| formula | space group | case | lab value | theory | remark | result |
|---|---|---|---|---|---|---|
| In2GaAlO6 | R3 | biaxially strained by +1.5% in the (11-20) plane | - | PBEsol | - | volume 11 Å^3/atom |
| Ni3Fe | R-3m | biaxially strained by +1.5% in the (0001) plane | unstrained Fe0.25Ni0.75 (Pm-3m): ordered moment 3.1 μB (single crystal, for Fe, 300 K, atomically ordered, neutron scattering) | PBE | - | DOS within ~0.2 eV of EF 1.200 states/eV per atom; mean Fermi speed 2.685 10⁵ m/s; spin polarization P close to the Fermi level -69.28 %; largest local magnetic moment (spin contribution) 2.508 μB |
| W2MoReS8 | P3m1 | - | - | PBE | - | DOS within ~0.4 eV of EF 0.249 states/eV per atom |
| ScBAs2 | Cm | - | - | r2SCAN+D3(BJ)+SOC | - | DOS within ~0.4 eV of EF 0.221 states/eV per atom |
| NaHgP | P6_3mc | - | - | PBEsol | without LO-TO splitting | maximum zone-center phonon frequency (no LO-TO splitting) 230 cm-1 |
| Cs2MnSnTe4 | Fddd | - | - | PBE | - | maximum first-shell Cs–neighbour separation r_max 4.196 Å |
| NaBiTe2 | P4/mmm | - | - | LDA | - | calculated Eg 0.0 eV |
| Pt2CuAl6 | I4/mmm | +1.5% (001) biaxial strain, out-of-plane dimension fixed | - | EAM (force field) | without LO-TO splitting | maximum zone-center phonon frequency (no LO-TO splitting) 272 cm-1 |
| TiWO5 | I4mm | - | - | r²SCAN | doubtful | harmonic mean of the directional hole effective masses 1.453 mₑ |
| GaSe | - | ultrathin sheet, +3% in-plane uniaxial strain perpendicular to the shortest lattice vector | - | PBE | - | minimum optical phonon frequency ω_min at the Γ point (imaginary modes negative) 53.42 cm-1 |
| MnFePt3Ni3 | P4mm | - | - | SevenNet-l3i5 (machine-learned potential) | - | G_Hill 70.55 GPa; Hill Young's modulus EH 194.5 GPa; elastic stiffness coefficient c11 367.2 GPa; elastic stiffness coefficient c12 247.4 GPa; elastic stiffness coefficient c13 229.7 GPa; elastic stiffness coefficient c33 291.2 GPa |
| fcc Cr | - | - | - | LDA | - | DOS within ~0.2 eV of EF 1.692 states/eV per atom; mean Fermi speed 3.530 10⁵ m/s |
| LiYPCl | R3m | +1.5% biaxial strain in the (0001) plane | - | PET-MAD-S 1.6+D3(BJ) (machine-learned potential) | - | E_strain 3.317 meV/atom; average of the two in-plane principal stresses (tension taken as positive) 1.570 GPa |
| Pt10HgPbSi2 | Pmmm | biaxially strained by -1% in the (100) plane | - | PBEsol | - | DOS within ~0.4 eV of EF 0.442 states/eV per atom; E_strain 2.331 meV/atom; average of the two in-plane principal stresses (tension taken as positive) -2.265 GPa |
| HgGa2S4 | P-42m | - | HgGa2S4 (I-4): smallest direct gap 2.84 eV | LDA | - | calculated min. direct gap 1.180 eV |
| simple cubic As | - | - | - | r²SCAN | - | DOS within ~0.2 eV of EF 0.386 states/eV per atom |
| ZrPtS2Te2 | Cm | - | - | PBE | - | volume 26 Å^3/atom |
| YLuCl6 | C2 | [100] axis strained uniaxially by +1% | - | rev-vdW-DF2 | doubtful: the pseudopotential, basis or grid may have caused an error | minimum optical phonon frequency ω_min at the Γ point (imaginary modes negative) -29.22 cm-1 |
| HfZrS4 | P2/m | +6.75% shear strain between [010] and [100] | - | PBE+D3(BJ) | doubtful | orientationally averaged electronic relative permittivity εr,∞ 9.681; n∞ (orientational average) 3.111 |
| tetragonal PtS | - | - | - | r²SCAN | - | bulk elastic modulus 144 GPa |
| TiO2 | P42/nmc | - | TiO2 (P42/mnm): volume 10.39 Å³/atom (diffraction) | PBE | - | volume 10 Å^3/atom |
| MgCdZn2O4 | P3m1 | pressure: 4 GPa | - | LDA | - | volume strain εV -2.708 % |
| VPt3Se8 | P-3m1 | [1-100] axis strained uniaxially by +1% | - | optB86b-vdW | - | DOS within ~0.4 eV of EF 0.390 states/eV per atom; spin polarization P close to the Fermi level 41.52 %; largest local magnetic moment (spin contribution) 1.618 μB |
| Ta2W | Fmmm | [100] axis strained uniaxially by +0.75% | - | EAM (force field) | - | volume 17 Å^3/atom |
| PbSn4S5 | I4/mmm | -0.8% biaxial strain in the (001) plane | - | MACE-MPA-0 (machine-learned potential) | - | E_strain 1.382 meV/atom; average of the two in-plane principal stresses (tension taken as positive) -1.102 GPa |
| AlInO3 | R3c | - | - | GW (G₀W₀@PBE) | - | calculated Eg 4.4 eV |
| B32 LiZn | - | - | - | MACE-MPA-0 (machine-learned potential) | - | minimum optical phonon frequency ω_min at the Γ point (imaginary modes negative) 134.3 cm-1 |
| Re2VS4Se2 | - | ultrathin sheet, biaxial strain ε∥ = +1% | - | PBEsol | doubtful | vacuum work function 4.1 eV |
| SiO2 | P6_422 | biaxially strained by +1.5% in the (0001) plane | - | PBEsol | - | E_strain 2.509 meV/atom; average of the two in-plane principal stresses (tension taken as positive) 2.114 GPa |
| SnZnO2 | P3m1 | - | - | RPBE+U | - | harmonic mean of the directional hole effective masses 2.461 mₑ |
| TiGeSi | Pmc21 | - | - | PBEsol | - | crystal density 5.458 g/cm3; mean NN distance 2.531 Å; a-axis length 3.571 Å; b-axis length 8.636 Å; unit-cell parameter c 5.863 Å; average distance from the Ti site to its 9 nearest neighbors 2.671 Å |
| spinel ZnAl2S4 | - | [110] axis strained uniaxially by +0.8% | - | PET-OMat-S (machine-learned potential) | - | E_strain 0.394 meV/atom; uniaxial stress (+ tensile, − compressive) 0.899 GPa |